formula; space group; system; theory; remark; result; experimental value
Mg3GeS4; I-42m; -; SevenNet-0 (machine-learned potential); doubtful: the cell is unstable against strain in DFT; "second-order elastic constant C44 2.15 GPa; Poisson's ratio (Voigt–Reuss–Hill average) 0.449; longitudinal wave velocity of the polycrystalline aggregate 4.627 km/s; speed of sound (shear waves, polycrystal) 1.411 km/s; Debye temperature Θ_D from the average sound velocity 164.9 K"; -
CaCdAsH; P63mc; -; GGA-PBEsol; -; m_e* 0.46 m_0; -
CsVTe3; C2221; -; TM; -; near-Fermi-level density of states (DOS, window half-width ≈ 0.2 eV) 0.281 states/eV per atom; -
MoHf₂C₃; P3m1; -; GGA-PBEsol; -; lowest zone-center optical phonon frequency (negative if imaginary) 55.29 cm-1; -
SiGe; Fmmm; at 3 GPa; M06-SX; -; calculated lowest direct bandgap 0.404 eV; -
Pd₃Ag; Pm3̄m; ε_biax = -0.75% in the (001) plane; EAM (force field); -; volume 15.1 Å³/atom; -
CuZrP₂; P4/nmm; -; GGA-PBEsol; doubtful: the average over energy may be far from the value at the Fermi level itself, and can even change the other way; near-Fermi-level density of states (DOS, window half-width ≈ 0.2 eV) 0.330 states/eV per atom; -
Nb₃VW₂; P3m1; -; r²SCAN; -; "near-Fermi-level density of states (DOS, window half-width ≈ 0.4 eV) 0.994 states/eV per atom; Γ-point frequency of the computational cell's topmost phonon branch 262.9 cm-1; excess enthalpy over a mechanical mixture of P3̄m1 V₂W and P3̄m1 Nb₂W 29.50 meV per atom"; -
CoGeN₂; P6₃/mmc; -; PBEsol+DMFT; -; "long-time d-shell moment in the paramagnet (maximum over sites) 0.195 Bohr magnetons; largest unscreened (instantaneous) d-shell local moment 1.399 Bohr magnetons; quasiparticle mass enhancement 1.230"; -
Ba2P2O7; C2/m; -; GGA-PBEsol; -; volume 16.5 Å³/atom; Ba2P2O7 (Pnma): volume 16.33 Å³/atom (298 K, diffraction)
Sn₂WMoTe₈; P3m1; -; r²SCAN+rVV10; -; near-Fermi-level density of states (DOS, window half-width ≈ 0.4 eV) 0.351 states/eV per atom; -
Ga₂In₂TeS₃Se₂; P1; -; HSE; -; "density 4.508 g/cm^3; avg. NN distance r_NN 2.360 angstrom; lattice constant a 6.886 angstrom; cell length b 6.927 angstrom; lattice constant c 7.073 angstrom; average In-site bond length (4 nearest neighbors) 2.586 angstrom"; -
CsCdCl3; P63/mmc; on the lattice of FrCdCl3; r²SCAN; -; "lowest zone-center optical phonon frequency (negative if imaginary) 20.91 cm-1; orientationally averaged electronic relative permittivity ε_r,∞ 2.769; direction-averaged n(0) 1.664; refractive index difference n_e − n_o 0.059"; -
zirconium(IV) silicate; F4̄3m; in the TiSiO₄ lattice; LDA; -; calculated band gap E_g 4.90 eV; unstrained ZrSiO4 (amorphous): band gap 6.0 eV
Cs₄Ca₄SbPAs₂; I4mm; -; PET-MAD-S 1.6 (machine-learned potential); -; "speed of sound (shear waves, polycrystal) 1.815 km/s; Debye temperature Θ_D from the average sound velocity 178.3 K"; -
La₂AgGa₃; Cm; -; GGA-PBEsol; -; B_0 69 GPa; -